Calculated properties

compound, symmetry, system, method, average volume per atom [A^3/atom], lab value
hcp copper, -, -, GFN1-xTB (tight binding), 14, Cu (Fm-3m): volume 11.60 Å³/atom (diffraction)
hexagonal NbHfN₂, "P6̄m2, hexagonal", -, PBEsol, 11, -
orthorhombic MoW₂Si₆, "C222, orthorhombic", -, PET-OMAD-S (machine-learned potential), 13, -
rock salt sodium bromide, -, pressure: 4.5 GPa, PBEsol, 22, NaBr (Fm-3m) at ambient pressure: volume 26.64 Å³/atom (diffraction)